DFT results

Ca2MgSi2O7 [P21/c, No. 14] by G0W0 with the Bethe-Salpeter equation (from r2SCAN) -> computed optical band gap (G0W0-BSE) 7.21 eV, lowest G₀W₀-BSE excitation energy at Q = 0 7.21 eV, computed binding energy of the exciton associated with the optical gap 0.71 eV [lab value: Ca2MgSi2O7 (P-421m): optical gap = 7.0 eV (roughly, between 10 K and room temperature, from the excitation spectra of Eu²⁺)]